C12H12N2Te2 [P-1, triclinic], at a pressure of 6 GPa by r2SCAN+D3(BJ) -> volume 8.9 Å³ per atom [experimental value: C12H12N2Te2 (P-1) at ambient pressure: volume 11.63 Å³/atom (93 K, diffraction)]
Ta2VFe3 [R-3m, rhombohedral] by DFT (LDA) (remark: doubtful) -> formation energy -0.33 eV per atom
Fe3Se4 [P6_3/m, hexagonal] by hybrid DFT (HSE06) -> calculated band gap 0.00 eV [experimental value: Fe3Se4 (C2/m): band gap 0 eV (metallic, no gap)]
InAl2NSb2 [Cm, monoclinic] by r2SCAN+D4 -> density of states within about 0.2 eV of the Fermi level 0.241 states/eV per atom
MgZn6Se5Te2 [R3m, rhombohedral], +1.6% equibiaxial strain in (0001), other strain components zero by DFT (r2SCAN) -> mean distance to the nearest neighbour 2.516 Å, shortest distance from Te to its first shell of neighbours 2.608 Å, longest distance from Te to its first shell of neighbours 2.702 Å
Ti5NbAl2C4 [P3m1, trigonal] by DFT (PBEsol) -> formation energy -0.81 eV per atom
Ag2FeGeSe4 [Pmn21] by hybrid DFT (HSE06) (remark: not the ground state) -> largest spin moment on one atom 3.459 μB
TaNb4Ru5 [P2/m, monoclinic] by DFT (LDA) -> density of states within about 0.2 eV of the Fermi level 0.687 states/eV per atom
C2N2S [Cmce, orthorhombic] by r2SCAN+rVV10 -> calculated band gap 4.03 eV
CaHgGe [P6_3mc, hexagonal] by hybrid DFT (HSE06) -> calculated band gap 0.00 eV
Ni2Pd2In5Bi [P3m1, trigonal] by hybrid DFT (HSE06) -> calculated band gap 0.00 eV
CoPt [P4/mmm], on the lattice of RuPt by MACE-MPA-0 (machine-learned potential) (remark: without LO-TO splitting) -> highest zone-center phonon frequency 146 cm⁻¹
RuCo3CuAl3 [P4mm, tetragonal] by MACE-MPA-0 (machine-learned potential) (remark: without LO-TO splitting) -> highest zone-center phonon frequency 365 cm⁻¹
Cs2NaLaF6 [I4/m, tetragonal] by hybrid DFT (HSE06) -> calculated smallest direct gap 9.055 eV
TaNbC2 [P2/m], P2/m order by DFT (r2SCAN) -> volume 11.2 Å³ per atom
Nb2Ti2BiSb [I4mm, tetragonal] by PET-MAD-S 1.6 (machine-learned potential) -> elastic constant C11 94.51 GPa, elastic constant C12 73.85 GPa, elastic constant C13 73.73 GPa, elastic constant C33 185.1 GPa, elastic constant C44 -31.41 GPa
TiMnSb [P4/nmm, tetragonal], under +2.25% shear between [001] and [100] by DFT (r2SCAN) -> density of states within about 0.2 eV of the Fermi level 0.454 states/eV per atom, energy relative to the unstrained cell 0.804 meV/atom, shear stress 0.671 GPa
Si4H11NO2Te [Pmn2_1, orthorhombic] by r2SCAN+D3(BJ) -> mean electron effective mass 1.16 electron masses
CH4N2O [P21212], at 0.5 GPa by r2SCAN+D3(BJ) -> hole mass (harmonic mean over directions) 3.907 m_e
HfTa2SiC4 [P3m1, trigonal] by hybrid DFT (HSE06) (remark: without LO-TO splitting) -> highest zone-center phonon frequency 725 cm⁻¹
PdPt5 [C2/m, monoclinic], at a pressure of 7.5 GPa by SG4 -> density of states within about 0.2 eV of the Fermi level 1.688 states/eV per atom
InGa2AlSb4 [Aem2, orthorhombic] by hybrid DFT (HSE06) -> onset of strong absorption (10 per μm) 1.931 eV, reflectance at 589 nm 40.94 %, refractive index at 589 nm 4.440, extinction coefficient at 589 nm 0.692, refractive index at 193 nm 0.913, extinction coefficient at 193 nm 2.540
Zr6Ge2N [P-31m, trigonal] by optB88-vdW -> density of states within about 0.2 eV of the Fermi level 0.826 states/eV per atom
Ti2Ag5 [I4/mmm, tetragonal], under uniaxial strain of +0.75% in the [100] direction by DFT (PBEsol) -> density of states within about 0.2 eV of the Fermi level 0.440 states/eV per atom, energy relative to the unstrained cell 0.230 meV/atom, uniaxial stress, positive in tension 0.694 GPa